Calculated properties

Task: estimate the SCAN result for Ba3 Be1 O4 (R-3c, no. 167).
Answer: volume 18 Å³ per atom

Q: What does r2SCAN+U give for Ni8CrNb15O48 (P1)?
A: The volume is 11 Å³ per atom.

Q: What does r2SCAN meta-GGA give for Ac5Ni6Rh4B10C5 (I4/mmm)?
A: The volume is 13 Å³ per atom.

Task: estimate the r2SCAN+rVV10 result for double perovskite calcium orthotellurate.
Answer: volume 13 Å³ per atom

Q: What does r2SCAN meta-GGA give for Hf1 La2 O5 (Pnma, no. 62)?
A: The volume is 16 Å³ per atom.

Task: estimate the r2SCAN+rVV10 result for ordered Cd0.25Zn0.75Se (P-43m, no. 215).
Answer: volume 24 Å³ per atom

Q: What does r2SCAN meta-GGA give for Hf2 N1 Sn2 (P-3m1, no. 164)?
A: The volume is 20 Å³ per atom.

Task: estimate the r2SCAN meta-GGA result for Ca3 Dy2 O6 (C2/m, no. 12).
Answer: volume 15 Å³ per atom

Task: estimate the r2SCAN meta-GGA result for Ba5 O9 Sn2 (C2/m, no. 12).
Answer: volume 17 Å³ per atom

Measurements on V2O5 (Pmmn) find a volume of 12.80 Å³/atom (292 K, diffraction).
Q: What does r2SCAN+U+rVV10 give for B-vanadia?
A: The volume is 10 Å³ per atom.

In the lab, ZnAs2O4 (P21/c) shows a volume of 14.33 Å³/atom (diffraction).
Task: estimate the r2SCAN+rVV10 result for zinc metaarsenite (ZnAs2O4) (P42/mbc, no. 135).
Answer: volume 14 Å³ per atom

Task: estimate the r2SCAN meta-GGA result for Ge2 O10 Ru3 (P21/c, no. 14).
Answer: volume 12 Å³ per atom

Q: What does r2SCAN meta-GGA give for Fe3GaB (C2/m)?
A: The volume is 11 Å³ per atom.

Q: What does r2SCAN+rVV10 give for KCu9 (P-31m)?
A: The volume is 16 Å³ per atom.

In experiments on As2 O9 Zn4 (P21/c), the volume is 11.88 Å³/atom (diffraction).
Task: estimate the r2SCAN meta-GGA result for As2 O9 Zn4 (P21/c, no. 14).
Answer: volume 12 Å³ per atom

In the lab, Bi6 Ca1 O20 P4 (P-1) shows a volume of 13.41 Å³/atom (293 K, diffraction).
Q: What does r2SCAN meta-GGA give for Bi6 Ca1 O20 P4 (P-1, no. 2)?
A: The volume is 14 Å³ per atom.

Q: What does r2SCAN+U give for F1 O12 Pb5 V3 (P-1, no. 2) (ISPIN = 1)?
A: The volume is 16 Å³ per atom.

Task: estimate the r2SCAN+rVV10 result for BeAl2SnP4 (I-4).
Answer: volume 20 Å³ per atom

Q: What does r2SCAN meta-GGA give for La6 O12 Pa1 (R-3, no. 148)?
A: The volume is 17 Å³ per atom.

Q: What does r2SCAN meta-GGA give for YZrRe3Os (R3m)?
A: The volume is 18 Å³ per atom.

Q: What does r2SCAN meta-GGA give for La1 Ni1 Si1 (I41md, no. 109)?
A: The volume is 20 Å³ per atom.

Q: What does r2SCAN+rVV10 give for Ge10 Hg1 (P6/mmm, no. 191)?
A: The volume is 23 Å³ per atom.

Q: What does r2SCAN+U give for FeSc4V3O16 (P-4m2)?
A: The volume is 12 Å³ per atom.

Task: estimate the r2SCAN meta-GGA result for C10 In1 N20 Zn9 (P1, no. 1).
Answer: volume 13 Å³ per atom